Simulation summary

At the HSE level, hexagonal KSrBiF6 [P-6] shows a mean atomic volume of 14.9 A^3/atom.
According to r²SCAN+rVV10, RbCa2InBr6 [P21/m] has a mean atomic volume of 32.0 A^3/atom.
According to GGA-PBE, tetragonal LaRuSi3 [I4mm] has a mean atomic volume of 18.2 A^3/atom.
At the r²SCAN level, tetragonal KCoFeS2 [I-4m2] shows a mean atomic volume of 18.7 A^3/atom.
At the r²SCAN level, Hf2Re3Os [P63/mmc] shows a mean atomic volume of 16.9 A^3/atom.
At the GGA-PBE level, hexagonal KNiIO6 [P-6c2] (no spin) shows a mean atomic volume of 15.1 A^3/atom.
According to r²SCAN, cubic ZrZn [Pm-3m] has a mean atomic volume of 18.4 A^3/atom. In experiments on it, the volume is 18.56 Å³/atom (diffraction).
According to r²SCAN+U, Ba2CoO3 [P-1] has a mean atomic volume of 17.4 A^3/atom.